Calculated properties

Q: What does SCAN0 give for a neutral F interstitial in orthorhombic BiSF (#62) (calculated in a cell of 24 atoms)?
A: The theoretical gap between filled and empty levels is 2.347 eV, the net spin moment of the cell is 1 μB and the largest spin moment on one atom is 0.463 μB.

Q: What does DFT-PBEsol give for tetragonal Al3IrFe2(110) surface (#123) (4.1 Å thick)?
A: The work function is 4.67 eV.

Q: What does r2SCAN+D3(BJ) give for a Zr atom occupying a Ca lattice site in rhombohedral In3RhCa2 (#166) (1 out of 8)?
A: The density of states within about 0.4 eV of the Fermi level is 0.509 states/eV per atom.

Q: What does HISS give for orthorhombic La5PAs4(010) surface (#71) (6.1 Å thick)?
A: The theoretical smallest direct gap is 0.586 eV.

Q: What does optPBE-vdW give for trigonal MnLiKCl6 (#149)?
A: The largest spin moment on one atom is 2.835 μB.

Q: What does DSH give for a neutral Mg interstitial in cubic Cr4MnMgSe8 (#216) (calculated in a cell of 28 atoms)?
A: The net spin moment of the cell is 36 μB and the largest spin moment on one atom is 4.587 μB.

Task: estimate the r2SCAN+SOC result for monoclinic ZrCs2Cl4Br2 (#12) (remark: doubtful).
Answer: electron effective mass 2.57 electron masses

Q: What does hybrid DFT (HSE06) give for monoclinic ScBaTe3(110) surface (#12) (11.0 Å thick)?
A: The theoretical band gap is 1.82 eV.

Q: What does TM give for a neutral Al vacancy (2-fold site) in FeAl5 (I4/mcm) (24-atom cell, Al-rich) (remark: doubtful: it includes the strain energy of another functional's geometry)?
A: The formation energy is 2.28 eV.

Task: estimate the DFT (r2SCAN) result for Cl substituting for N (site 1 of 2) in gamma-Nb4N3 (I4/mmm) (1 in 15).
Answer: substitution energy 3.93 eV

Task: estimate the hybrid DFT (HSE06) result for rhombohedral LuNaO2(11-20) surface (#166) (9.9 Å thick).
Answer: surface energy 1.58 J/m²

Q: What does optB88-vdW give for a sheet of Hf4SnS10 (C2/m) (2 layers)?
A: The ionization energy is 6.52 eV.

Q: What does MACE-MPA-0 (machine-learned potential) give for Ba2SrMgSi2 (Pmc21)?
A: The transverse speed of sound in a polycrystal is 2.219 km/s and the elastic Debye temperature is 232.8 K.

Q: What does DFT (r2SCAN) give for a Sb atom occupying a Nb lattice site (8-fold site) in hexagonal pentaniobium trisilicide (1 out of 20)?
A: The density of states within about 0.4 eV of the Fermi level is 0.658 states/eV per atom.

Q: What does DFT-PBEsol give for a neutral B interstitial defect in trigonal Co8MoNbTa2 (#156) (calculated in a cell of 36 atoms) (remark: doubtful: two programs disagree under PBEsol)?
A: The net spin moment of the cell is 0.000 μB.

Task: estimate the hybrid DFT (HSE06) result for trigonal AlMn2O6 (#162).
Answer: magnetic moment 0.56 μB per atom

Task: estimate the DFT-PBEsol result for angelellite (Fe4As2O11) (#2) (remark: not the ground state).
Answer: volume 11.0 Å³ per atom
In the lab, it shows a volume of 11.08 Å³/atom (diffraction).

Q: What does GFN1-xTB (tight binding) give for 1T-niobium(IV) sulfide?
A: The density of states within about 0.4 eV of the Fermi level is 0.930 states/eV per atom.

Q: What does hybrid DFT (HSE06) give for tetragonal Ag3LiI4 (#121)?
A: The theoretical widest gap near the Fermi level is 3.089 eV and the theoretical gap between filled and empty levels is 3.089 eV.

Task: estimate the vdW-DF2 result for the (11-20) surface of Ge4C (R-3m) (3.7 Å film).
Answer: density of states within about 0.2 eV of the Fermi level 0.537 states/eV per atom

Q: What does hybrid DFT (HSE06) give for a neutral Ga-on-P antisite in trigonal AlGa3PAs3 (#156) (calculated in a cell of 32 atoms)?
A: The theoretical widest gap near the Fermi level is 0.770 eV and the theoretical gap between filled and empty levels is 0.000 eV.

Task: estimate the DFT (r2SCAN) result for the (100) surface of orthorhombic ScGe2 (scandium digermanide) (#63) (5.8 Å thick).
Answer: work function 4.08 eV

Q: What does Hartree-Fock give for an In atom occupying a Hg lattice site in rhombohedral HgK2Rb2P2 (#166) (1 out of 4)?
A: The largest spin moment on one atom is 0.018 μB.

Task: estimate the DFT (r2SCAN) result for a C atom occupying a N lattice site (next to 3 Nb and 3 Ta) in trigonal VNbTaN3 (#156) (8.33% C substitution).
Answer: lattice constant a 2.899 Å, lattice constant c 8.394 Å, mean distance from the doped site to its 6 nearest neighbours 2.210 Å and change in volume per atom 0.451 %

Task: estimate the optPBE-vdW result for S substituting for Cl (site 1 of 2) in Cs2AgPbCl6 (I4/m) (1 in 18).
Answer: density of states within about 0.4 eV of the Fermi level 0.300 states/eV per atom

Q: What does HISS give for the (100) surface of tetragonal CaWO4 (calcium wolframate) (#141) (7.4 Å thick)?
A: The theoretical band gap is 6.99 eV.

Task: estimate the HSE06+D3(BJ) result for a N atom occupying a S lattice site (site 4 of 5) in monoclinic MoW3S5Te3 (#6) (1 out of 10) (remark: doubtful: it includes the strain energy of another functional's geometry).
Answer: substitution energy 1.81 eV

Task: estimate the EAM (force field) result for L10 CuAu(101) surface (11.1 Å thick).
Answer: surface energy 1.33 J/m²

Q: What does HISS give for the (100) surface of BaAlSiF (P4/nmm) (8.4 Å film)?
A: The theoretical smallest direct gap is 0.631 eV.

Task: estimate the hybrid DFT (HSE06) result for a F atom occupying an O lattice site in monoclinic AuY2P2O (#12) (1 out of 6).
Answer: density of states within about 0.4 eV of the Fermi level 0.117 states/eV per atom

Task: estimate the CAM-B3LYP result for a Cd atom occupying a Lu lattice site in orthorhombic TaLu2YO7 (#63) (1 out of 8) (remark: doubtful).
Answer: theoretical widest gap near the Fermi level 4.882 eV

Q: What does MACE-MPA-0 (machine-learned potential) give for a W atom occupying a Ta lattice site (site 1 of 2) in monoclinic AlMoTa2N2 (#11) (1 out of 8)?
A: The substitution energy is 1.84 eV.